DFT results

Crystal; Symmetry; System; Functional; Remark; Result; experimental value
Na2CaSnBr6; R3; -; revM11; -; computed band gap 8.72 eV; -
Sn2O3; P21/c; -2.25% equibiaxial strain in (001), other strain components zero; PBEsol; -; computed band gap 1.31 eV; -
TiHf2Ge6; C222; -; r²SCAN; -; computed band gap 0.00 eV; -
Sr2Cd4AlInSi2; C2; -; HSE06; -; ΔEf -0.26 eV per atom; -
4H-Ge; -; +3.6% biaxial strain parallel to (11-20); Tersoff (force field); -; mean atomic volume 23.9 Å3/atom; unstrained Ge (Fd-3m): volume = 22.63 Å³/atom (298 K, diffraction)
BaCa8AsP5; P1; -; r²SCAN; -; mean atomic volume 28.4 Å3/atom; -
SrAg2S2; I41/amd; uniaxial strain ε = +1% along [110]; HSE06; -; computed band gap 3.05 eV; -
TiTa2AlC2; P63/mmc; -; PBEsol; -; mean atomic volume 12.7 Å3/atom; -
RbK2NaBr4; P2/m; +1.5% biaxial strain parallel to (001); HSE06; -; computed smallest valence-to-conduction band gap at the same k-point 5.248 eV; -
Cd2Zn4TeSSe4; P1; -; r²SCAN; -; ΔEf -0.77 eV per atom; -
HgMn3Se3Te; P3m1; -; M06-SX; not the ground state; maximum atom-resolved spin moment 4.594 μ_B; -
InGaAl4N2As4; Cm; -; HSE06; doubtful: it includes the strain energy of another functional's geometry; ΔEf -0.37 eV per atom; -
Be2Hg4TeSe5; Cm; -; HSE06; -; "maximum zone-centre phonon frequency ω_max of the modelled cell 487.0 cm-1; BeHg2Te3–BeHg2Se3 mixing energy (Cmc21 endmembers as reference) 10.77 meV/atom"; -
GaAl2BN4; I-4; -3% equibiaxial strain in (001), other strain components zero; HSE06; -; computed band gap 4.46 eV; -
NaAuSnSe2; P2/c; -; PBEsol; -; bulk elastic modulus 27 GPa; -
Ta2Nb3CN4; P-6m2; -; PBEsol; -; mean atomic volume 10.8 Å3/atom; -
Li3AgSn2O6; P21; -; SevenNet-0 (machine-learned potential); without LO-TO splitting; maximum zone-center phonon frequency (no LO-TO splitting) 644 cm-1; -
MgAu2GeO4; I-4; -; r²SCAN; -; minimum optical phonon frequency ω_min at the Γ point (imaginary modes negative) -132.1 cm-1; -
Ti3RuCN; Imm2; -; PBEsol; -; "density of states N(E) averaged over approximately EF ± 0.2 eV 0.724 states/eV per atom; Hill shear modulus 97.69 GPa; isotropic Young's modulus in the Voigt–Reuss–Hill (VRH) scheme 249.6 GPa; isotropically averaged Drude plasma energy 2.823 eV; mean ρ0 × λ over crystal directions 13.60 10⁻¹⁶ Ω m²; Poisson's ratio (Hill) 0.278"; -
Y3TaN4; Cmmm; -; PBEsol; -; Debye temperature (elastic) 607.3 K; -
CaMgO2; Pmmn; +2.4% biaxial strain parallel to (001); r²SCAN; -; mean atomic volume 12.0 Å3/atom; -
Cs2RbKH4; Cmmm; -; PBEsol; doubtful; harmonic mean of the directional hole effective masses 0.657 m0; -
Rb2Cs2ThO4; C2/m; -; PBEsol; -; static dielectric constant κ 11.3; -
BaSb2O6; P4/mmm; -2% biaxial strain parallel to (001); vdW-DF-C09; -; mean atomic volume 14.6 Å3/atom; unstrained BaSb2O6 (P-31m): volume = 15.59 Å³/atom (294 K, diffraction)
AlNbO4; I-4m2; -; M08-HX; -; computed band gap 6.16 eV; -
CuAl2Se3I; Cm; at a pressure of 2 GPa; v2-sregTM; -; computed band gap 1.57 eV; -
Ta3Mo5; C2; -; r2SCAN+SOC; -; density of states N(E) averaged over approximately EF ± 0.2 eV 0.491 states/eV per atom; -
ZrTiZnN; P2/m; -; HSE06; -; "polycrystalline longitudinal sound velocity 6.369 km/s; S-wave velocity of the polycrystalline material 3.710 km/s; Debye temperature (elastic) 500.3 K"; -
In3AlP4; I-42m; -2.4% equibiaxial strain in (100), other strain components zero; vdW-DF3-opt2; -; computed smallest valence-to-conduction band gap at the same k-point 1.269 eV; In3AlP4 (alloy, P63mc): band gap = 2.05 eV (nanostructure, 300 K, cathodoluminescence)
MgSc2Pd3; P4/mmm; uniaxial strain ε = +2.4% along [110]; PET-OMat-S (machine-learned potential); -; minimum optical phonon frequency ω_min at the Γ point (imaginary modes negative) 74.61 cm-1; -
MgHfO3; R3c; -; PBEsol; -; static dielectric constant κ 17.1; -
LaBiO2Se; P21/m; +3% [001] uniaxial strain, lateral dimensions fixed; r²SCAN; -; static dielectric constant κ 34.6; -